orthorhombic Hg4ZnSe2Te3 (space group Imm2, #44)
functional: rev-vdW-DF2
V/N: 32.8 Å^3/atom

trigonal ZnSbAs (space group P3m1, #156)
functional: PET-OMAD-S (machine-learned potential)
V/N: 21.1 Å^3/atom

bcc Ta
functional: EAM (force field)
V/N: 18.0 Å^3/atom
observed: volume 18.01 Å³/atom (diffraction)

orthorhombic Cs2TiSe3 (space group Cmcm, #63)
functional: DFT (PBEsol)
V/N: 33.7 Å^3/atom

cubic Mg2LaAg (space group F-43m, #216)
functional: r2SCAN meta-GGA
V/N: 24.5 Å^3/atom

rhombohedral SrCaAsCl (space group R3m, #160)
functional: DFT (PBEsol)
V/N: 28.0 Å^3/atom

trigonal TiHf3S5Se3 (space group P3m1, #156)
functional: optPBE-vdW
V/N: 23.8 Å^3/atom

Zn2Ge2P3As (space group C2)
functional: HSE06 hybrid DFT
V/N: 20.7 Å^3/atom

HgCdTe2 (space group Cm)
functional: DFT-LDA
V/N: 33.4 Å^3/atom

rhombohedral Ga2O3 (space group R-3, #148), pressurized to 9 GPa
functional: GFN1-xTB (tight binding)
V/N: 10.1 Å^3/atom
observed: Ga2O3 (C2/m) at ambient pressure: volume 10.44 Å³/atom (273 K, diffraction)

rhombohedral SrNiAuZn (space group R3m, #160)
functional: HSE06 hybrid DFT
V/N: 21.9 Å^3/atom

trigonal InAl2BAs4 (space group P3m1, #156)
functional: r2SCAN meta-GGA
V/N: 22.0 Å^3/atom

tetragonal LiCa2PSe (space group P4/mmm, #123), biaxially strained by -1.5% in the (001) plane
functional: DFT (PBEsol)
V/N: 24.8 Å^3/atom

rhombohedral Sc2YAlO6 (space group R-3, #148)
functional: r2SCAN meta-GGA
V/N: 11.8 Å^3/atom

tetragonal RbKCdS2 (space group I-4m2, #119)
functional: PET-OMat-S (machine-learned potential)
V/N: 32.1 Å^3/atom

In2Si2S3O3 (space group P1), -1% uniaxial strain along [001]
functional: r2SCAN meta-GGA
V/N: 17.1 Å^3/atom